[PBEsol+D3(BJ)] monoclinic CsH3Cu2S2O10 in C2/m, No. 12 (remark: doubtful: it includes the strain energy of another functional's geometry): formation energy = -1.27 eV/atom
[MACE-MPA-0 (machine-learned potential)] monoclinic Cr7Te8 in C2/m, No. 12: formation energy = -0.14 eV/atom
[MS0] Zr4TaC5 in I4/m (remark: doubtful: it includes the strain energy of another functional's geometry): formation energy = -0.84 eV/atom
[DFT-PBEsol] trigonal magnesium antimonate (MgSb2O6) in P-31m, No. 162: formation energy = -1.83 eV/atom [measured: MgSb2O6 (P42/mnm): formation enthalpy -1733 kJ/mol (at 298 K, from the Gibbs energy and entropy)]
[DFT-PBEsol] tetragonal In5AuS4Se4 in P-42m, No. 111: formation energy = -0.45 eV/atom
[DFT-r2SCAN] tetragonal In5RhSc in P4/mmm, No. 123: formation energy = -0.46 eV/atom
[DFT (LDA)] hexagonal palladium monoselenide (PdSe) in P6_3/mmc, No. 194: formation energy = -0.30 eV/atom
[DFT-PBEsol] cubic ordered Nb3Al0.5Ga0.5 in Pm-3, No. 200: formation energy = -0.20 eV/atom
[DFT-PBEsol] cubic InAgLi2 in F-43m, No. 216: formation energy = -0.31 eV/atom
[DFT-PBEsol] trigonal PtNi6Ge4 in P3m1, No. 156: formation energy = -0.27 eV/atom
[DFT (LDA)] trigonal Sn2PbSe3 in P-3m1, No. 164: formation energy = -0.46 eV/atom
[PET-OMat-S (machine-learned potential)] tetragonal Pt2CoFe in P4/mmm, No. 123: formation energy = -0.19 eV/atom
[DFT-r2SCAN] triclinic Cd4Mg2Se5S in P1, No. 1: formation energy = -1.01 eV/atom
[DFT-HSE06] monoclinic InGeSb in Cm, No. 8 (remark: doubtful: it includes the strain energy of another functional's geometry): formation energy = 0.14 eV/atom
[r2SCAN+rVV10] tetragonal Ni9FeTi2 in P4/mmm, No. 123 (remark: doubtful: it includes the strain energy of another functional's geometry): formation energy = -0.34 eV/atom
[MACE-MPA-0 (machine-learned potential)] tetragonal CuCo4 in I4/m, No. 87: formation energy = 0.09 eV/atom
[DFT-r2SCAN] tetragonal CuUP2 in I4/mmm, No. 139 (remark: doubtful: it includes the strain energy of another functional's geometry): formation energy = -0.76 eV/atom
[PET-OMat-S (machine-learned potential)] tetragonal NiHf4Ta5 in P4/mmm, No. 123: formation energy = 0.11 eV/atom
[vdW-DF-cx] orthorhombic LiAg3La4 in Pmm2, No. 25 (remark: doubtful: it includes the strain energy of another functional's geometry): formation energy = -0.09 eV/atom
[MACE-MPA-0 (machine-learned potential)] triclinic Cd6HgZn3S2Te8 in P1, No. 1: formation energy = -0.48 eV/atom
[TM] KMn2Br7 in Cmmm (remark: not the ground state; doubtful: it includes the strain energy of another functional's geometry): formation energy = -1.00 eV/atom
[DFT-r2SCAN] orthorhombic CoW5 in Cmmm, No. 65 (remark: doubtful: it includes the strain energy of another functional's geometry): formation energy = 0.14 eV/atom
[DFT-r2SCAN] tetragonal CoUP2 in I4/mmm, No. 139 (remark: doubtful: it includes the strain energy of another functional's geometry): formation energy = -0.86 eV/atom
[optB88-vdW] tetragonal FeCa2O3Cl in P4/nmm, No. 129 (remark: doubtful: it includes the strain energy of another functional's geometry): formation energy = -2.75 eV/atom
[PET-OMat-S (machine-learned potential)] orthorhombic IrFe5 in Amm2, No. 38: formation energy = 0.05 eV/atom
[WC] Li2Se2AsPS2 in Pm (remark: doubtful: it includes the strain energy of another functional's geometry): formation energy = -0.69 eV/atom
[SevenNet-l3i5 (machine-learned potential)] rhombohedral ZrLaAs2 in R-3m, No. 166: formation energy = -1.35 eV/atom
[r2SCAN+rVV10] rhombohedral SnPb4S4Te in R3m, No. 160: formation energy = -0.64 eV/atom
[DFT-PBEsol] monoclinic UNaKCl6 in Cm, No. 8: formation energy = -1.78 eV/atom [measured: UNaKCl6 (phase not stated): formation enthalpy -452 kcal/mol, or -2.178 eV/atom (298 K)]
[SG4] rhombohedral Ga2In5As7 in R3m, No. 160: formation energy = -0.16 eV/atom
[DFT-PBEsol] triclinic AuAg3Se6 in P-1, No. 2 (remark: doubtful): formation energy = 0.01 eV/atom
[DFT-HSE06] orthorhombic Sc4CSeS2 in Imma, No. 74, ordered, space group Imma, 62% unlike pairs (remark: doubtful: it includes the strain energy of another functional's geometry): formation energy = -1.70 eV/atom